formula; space group; case; functional; remark; result; measured
rhombohedral AuNa3S2; No. 167; neutral missing S atom, 24-atom host supercell, chemical potentials taken from the elemental phases; PBE; doubtful: it includes the strain energy of another functional's geometry; ΔE_f 2.6 eV; -
orthorhombic Cu2GeSe3 (100) surface; -; t_film = 4.0 Å; PET-OMat-S (machine-learned potential); -; specific surface energy 0.3 J m-2; -
GaNi3; -; (111) surface slab, approx. thickness 8 Å, Ge instead of the outermost Ga; RPBE; -; "average DOS within approximately ±0.2 eV of the Fermi level 1.002 states/eV per atom; near-E_F spin polarization -44.51 %; largest atomic spin magnetic moment 0.254 Bohr magnetons"; -
CdO; Fm-3m; (001) surface, 21.5 Å film; SevenNet-l3i5 (machine-learned potential); -; specific surface energy 0.5 J m-2; CdO (Fm-3m): mean surface energy = 0.5 J/m² (rough surface enthalpy from heat of dissolution of powder, heat of solution calorimetry)
monoclinic CHf3N2; No. 12; C-site Cl, substituted fraction x = 1/5; PBEsol; -; substitution energy E_sub 3.0 eV; -
alpha-Si3N4; P31c; C substituting for N (site 1 of 4), 1 in 16; mBJ; -; "computed largest gap near E_F 3.055 eV; computed E_gap (HOMO-LUMO) 2.782 eV"; undoped Si3N4 (P31c): optical gap = 5.6 eV (powder, diffuse reflectance edge)
Si; -; neutral monovacancy, 32-atom host supercell; LDA; -; "net spin magnetic moment per cell 0.001 Bohr magnetons; largest atomic spin magnetic moment 0.000 Bohr magnetons"; -
monoclinic PdSi2Ti (001) surface; No. 11; t_film = 13.7 Å; PBEsol; -; average DOS within approximately ±0.2 eV of the Fermi level 0.556 states/eV per atom; -